PtUSb [P6₃/mmc, #194] by DFT-PBEsol => bulk modulus K 147 GPa
Hg₃MgTe₄ [R3m, #160] by DFT-HSE06 => theoretical VBM–CBM gap 0.4 eV
ilmenite-type MgGeO₃, uniaxially strained by +0.5% along [0001] by rigid-ion Morse (force field) => atomic volume 10 Å³/atom; vs expt.: unstrained MgGeO3 (R-3): volume 9.67 Å³/atom (diffraction)
Li3BiS4 [I4/mmm] by MS2 (remark: doubtful: it includes the strain energy of another functional's geometry) => E_f -0.7 eV atom⁻¹